1. MoO$_{6}$W (P4/mmm, no. 123): DFT-PBEsol lattice parameter a 3.800 angstrom, unit-cell edge length c 7.599 angstrom, mass density 5.688 g/cm3, avg. NN distance r$_{NN}$ 1.898 angstrom
2. Co$_{3}$GeSi$_{2}$Ti$_{3}$ (P-62m, no. 189), under biaxial strain of +1.6% in the (0001) plane: DFT-PBE lattice parameter a 6.147 angstrom, unit-cell edge length c 3.716 angstrom, mass density 6.134 g/cm3, avg. NN distance r$_{NN}$ 2.438 angstrom, distance from germanium to the closest atom in its first coordination shell 2.412 angstrom, d$_{max}$ from Ge to its first coordination shell 2.683 angstrom
3. LiMnO$_{2}$ (Fddd, no. 70), under biaxial strain of -0.75% in the (001) plane: DFT-PBEsol lattice parameter a 7.836 angstrom, b-axis lattice constant 7.897 angstrom, unit-cell edge length c 9.268 angstrom, mass density 4.349 g/cm3, avg. NN distance r$_{NN}$ 1.927 angstrom, distance from oxygen to the closest atom in its first coordination shell 1.894 angstrom [observed: unstrained LiMnO2 (orthorhombic, Pmmn): density 4.2 g/cm³]
4. Ga$_{4}$Mo (Immm, no. 71), pressure: 2 GPa: DFT-PBEsol lattice parameter a 3.821 angstrom, b-axis lattice constant 5.880 angstrom, unit-cell edge length c 7.372 angstrom, mass density 7.516 g/cm3, avg. NN distance r$_{NN}$ 2.429 angstrom, distance from molybdenum to the closest atom in its first coordination shell 2.801 angstrom
5. AlGaO$_{4}$Zn (Imma, no. 74), under biaxial strain of +2.4% in the (001) plane: DFT-PBEsol lattice parameter a 5.913 angstrom, b-axis lattice constant 5.989 angstrom, unit-cell edge length c 8.023 angstrom, mass density 5.285 g/cm3, avg. NN distance r$_{NN}$ 1.940 angstrom, distance from gallium to the closest atom in its first coordination shell 1.979 angstrom
6. MgO$_{2}$Zn (R-3m, no. 166), under biaxial strain of +1.2% in the (0001) plane: DFT-PBEsol lattice parameter a 3.043 angstrom, unit-cell edge length c 14.51 angstrom, mass density 5.209 g/cm3, avg. NN distance r$_{NN}$ 2.124 angstrom, distance from zinc to the closest atom in its first coordination shell 2.151 angstrom, d$_{max}$ from Zn to its first coordination shell 2.151 angstrom
7. FeIn$_{3}$Lu (P4/mmm, no. 123): DFT-PBE lattice parameter a 6.851 angstrom, unit-cell edge length c 6.778 angstrom
8. CoNiSi$_{4}$ (R-3m, no. 166), under biaxial strain of +1% in the (10-10) plane: DFT-PBEsol lattice parameter a 3.755 angstrom, unit-cell edge length c 37.44 angstrom, mass density 4.967 g/cm3, avg. NN distance r$_{NN}$ 2.288 angstrom, distance from cobalt to the closest atom in its first coordination shell 2.262 angstrom, d$_{max}$ from Co to its first coordination shell 2.332 angstrom
9. Cl$_{6}$Cs$_{3}$Gd (Fm-3m, no. 225): PBE+U lattice parameter a 11.93 angstrom
10. Bi$_{2}$O$_{2}$Se (I4/mmm, no. 139): DFT-PBE lattice parameter a 3.930 angstrom, unit-cell edge length c 12.41 angstrom, mass density 9.167 g/cm3, avg. NN distance r$_{NN}$ 2.540 angstrom [observed: a = 3.88, c = 12.16 Å (tetragonal layered)]
11. rock-salt PbTe (Fm-3m): DFT-PBEsol lattice parameter a 6.444 angstrom, mass density 8.312 g/cm3, avg. NN distance r$_{NN}$ 3.222 angstrom, distance from lead to the closest atom in its first coordination shell 3.222 angstrom, d$_{max}$ from Pb to its first coordination shell 3.222 angstrom [observed: a = 6.46 Å (single crystal, 300 K), density 8.16 g/cm³ (300 K)]
12. ZnNi3O4 (R-3m): DFT-PBEsol lattice parameter a 5.891 angstrom, unit-cell edge length c 7.185 angstrom, mass density 7.048 g/cm3, avg. NN distance r$_{NN}$ 2.080 angstrom, distance from nickel to the closest atom in its first coordination shell 2.080 angstrom, d$_{max}$ from Ni to its first coordination shell 2.080 angstrom